Calculated properties

FeNiP6 [C2/m] was studied in r2SCAN, where its density equals 4.32 g/cm³, its E_hull (compound itself excluded from the hull) equals -19 meV per atom, its atomisation energy per atom equals 4.11 eV/atom and its DOS at EF equals 0.04 per eV per atom.

Within r2SCAN, Ni6BiSb5 [P-62m] is found to have a net spin moment of 0.00 Bohr magnetons per atom.

Within r2SCAN, SiC [Pbam] is found to have a B0 of 223 GPa. In the lab, SiC (zinc-blende (B3, 3C), F-43m) shows a bulk modulus of 228 GPa (powder, 300 K, in situ synchrotron XRD).

Within HSE06, MgGaGeN3 [No. 156] is found to have a theoretical energy band gap of 2.82 eV.